First-principles data

## C40 moly disilicide
MACE-MPA-0 (machine-learned potential) results
E_f: -0.48 eV per atom
lab value: MoSi2 (I4/mmm): formation enthalpy = -31.48 kcal/mol (298 K)

## rhombohedral Ag3AuSe2 [R32]
HSE results
E_f: -0.15 eV per atom
lab value: Ag3AuSe2 (I4132): formation enthalpy = -77 kJ/mol (at 298 K, by galvanic cell measurements)

## orthorhombic Cs2TlCl3 [Immm]
MACE-MPA-0 (machine-learned potential) results
E_f: -1.75 eV per atom

## monoclinic SrBi2O4 [C2/m]
rVV10 results
E_f: -1.87 eV per atom

## α-NiS [P63/mmc]
AM05 results
E_f: -0.30 eV per atom
lab value: formation enthalpy = -92.8 kJ/mol (NiAs type, 298 K)

## Lu4O [Pm-3m]
LDA results
E_f: -1.22 eV per atom

## rhombohedral CrSbF6 [R-3]
HSE results
remark: doubtful: it relaxed to a cell whose proportions differ from the given one's by over 8%
E_f: -2.64 eV per atom

## monoclinic ZrSc2Fe3Pt6 [C2/m]
PET-OMat-S (machine-learned potential) results
E_f: -0.74 eV per atom

## orthorhombic LaYC4 [Cmmm]
PET-OMat-S (machine-learned potential) results
E_f: -0.22 eV per atom

## cubic HfTi3C4 [Pm-3m]
rSCAN results
E_f: -1.02 eV per atom

## tetragonal Ta3VMo2 [P4/mmm]
GGA-PBEsol results
E_f: -0.12 eV per atom

## orthorhombic H5NCl2 [Imm2]
PET-MAD-S 1.6+D3(BJ) (machine-learned potential) results
E_f: -0.65 eV per atom